Computed values

Task: estimate the PET-OMat-S (machine-learned potential) result for cubic NaLaAuSb (F-43m).
Answer: volume 27.1 Å³/atom

Task: estimate the PBEsol result for monoclinic Cs2NaInCl4 (P2/m).
Answer: bulk modulus 18 GPa

Q: What does r²SCAN give for trigonal ordered InSb0.75As0.25 (P3m1)?
A: The density is 5.569 g/cm³, the mean distance to the nearest neighbour is 2.764 Å, the lattice constant a is 4.548 Å, the lattice constant c is 14.97 Å and the mean distance from the Sb site to its 4 nearest neighbours is 2.818 Å.

Task: estimate the HSE06 result for ilmenite-type zinc metastannate.
Answer: calculated band gap 3.42 eV
Experiment gives it an optical gap of 3.7 eV (at an unstated temperature, by optical absorption).

Q: What does rVV10 give for tetragonal Hf2ZrRh (P4/mmm)?
A: The density of states within about 0.2 eV of the Fermi level is 0.988 states/eV per atom and the mean Fermi velocity is 3.351 10⁵ m/s.

Q: What does HISS give for KNaAsH (P3m1) (remark: without LO-TO splitting)?
A: The top optical phonon is 2035 cm-1.

Q: What does r²SCAN give for NiCo2Sn2 (P-6m2) (remark: not the ground state)?
A: The lowest optical phonon at the zone centre (negative if imaginary) is 57.27 cm⁻¹.

Q: What does PET-OMat-S (machine-learned potential) give for CuAuIn4 (P4/mmm)?
A: The bulk modulus is 53 GPa.

Task: estimate the r2SCAN+D4 result for tetragonal CuPS3 (P42/mnm).
Answer: static permittivity 8.5

Q: What does HSE06 give for Zr4SeS (C2/m)?
A: The calculated band gap is 0.00 eV.

Task: estimate the PET-OMAD-S (machine-learned potential) result for CaZn4Te5 (I-4m2).
Answer: energy of formation -0.56 eV/atom

Q: What does r²SCAN give for cubic Ba3MgGe2 (Pn-3m)?
A: The energy of formation is -0.38 eV/atom.

Q: What does vdW-DF-C09 give for cubic MgZrNi4 (F-43m)?
A: The volume is 12.9 Å³/atom.

Task: estimate the r2SCAN-L result for Co2Zn2Ge (P-3m1).
Answer: volume 13.5 Å³/atom

Task: estimate the HSE06 result for CsAuF6 (R-3).
Answer: calculated smallest direct gap 4.592 eV

Task: estimate the PET-OMAD-S+D3(BJ) (machine-learned potential) result for rhombohedral ordered Mg0.5Hg0.5S (R3m).
Answer: volume 23.1 Å³/atom

Task: estimate the r²SCAN result for cubic MnGa4 (Im-3m) (at 4 gigapascals).
Answer: volume 16.6 Å³/atom

Q: What does r2SCAN+D3(BJ) give for orthorhombic YSeI (Pmmn) (-1% (001) biaxial strain) (remark: without LO-TO splitting)?
A: The top optical phonon is 214 cm-1.

Q: What does AM05 give for RhGaS (Pmn21) (-1% uniaxial strain along [010])?
A: The calculated band gap is 0.31 eV.

Q: What does LDA give for trigonal ordered ZrS0.5SeTe0.5 (P3m1)?
A: The volume is 23.7 Å³/atom.

Q: What does r²SCAN give for trigonal Sr3Cu2Mg2P4 (P-3m1)?
A: The energy of formation is -1.04 eV/atom.

Q: What does ADP (force field) give for hcp nickel (sheared by +1.5% between the [1-100] and [11-20] axes)?
A: The lowest optical phonon at the zone centre (negative if imaginary) is 139.5 cm⁻¹.

Task: estimate the PBEsol result for rhombohedral ordered Mg0.4Zn0.6O (R3m).
Answer: volume 11.8 Å³/atom

Q: What does SCAN+rVV10 give for orthorhombic K2Li2TiTe4 (C222)?
A: The calculated band gap is 1.24 eV.

Q: What does r²SCAN give for CaY2SnO6 (R3)?
A: The energy of formation is -3.14 eV/atom.

Q: What does AM05 give for hexagonal MoRh5 (P-62m)?
A: The calculated band gap is 0.00 eV.

Q: What does SCAN+rVV10 give for rhombohedral ZnBi2Te (R3m) (keeping the ZnSb2Te lattice)?
A: The calculated band gap is 0.00 eV.

Task: estimate the rigid-ion Morse (force field) result for θ-aluminum oxide (C2/m) ([010] axis strained by -1.5%, remaining dimensions unchanged).
Answer: energy relative to the unstrained cell 2.486 meV/atom and uniaxial stress, positive in tension -6.079 GPa

Task: estimate the r²SCAN result for rhombohedral SrCu (R-3m) ([0001] axis strained uniaxially by -1%).
Answer: lattice constant a 4.294 Å, lattice constant c 23.23 Å, density 4.060 g/cm³, mean distance to the nearest neighbour 2.830 Å, shortest distance from Sr to its first shell of neighbours 3.180 Å and longest distance from Sr to its first shell of neighbours 3.187 Å

Task: estimate the PBEsol+SOC result for monoclinic CaAsH (P21/m) (keeping the SrAsH lattice).
Answer: calculated smallest direct gap 0.628 eV

Task: estimate the DD-RSH-CAM result for NbCoSi (F-43m) (on the lattice of VCoSi).
Answer: net moment 0.00 μB/atom

Q: What does WC give for orthorhombic YPt (Cmcm)?
A: The density of states within about 0.2 eV of the Fermi level is 0.702 states/eV per atom and the mean Fermi velocity is 4.640 10⁵ m/s.